crystal	symmetry	functional	formation energy [eV/atom]	measured
1T-zirconium(IV) telluride	P-3m1, No. 164	r2SCAN+rVV10	-1.06	formation enthalpy = -294.1 kJ/mol (powder, 298.15 K, fluorine combustion calorimetry)
AgHg2GaTe4	I-42m, No. 121	r2SCAN+rVV10	-0.23	-
ordered In0.25Al0.75P	P-43m, No. 215	r2SCAN+rVV10	-0.62	-
ThRe2Si2	Imma	r2SCAN	-0.60	-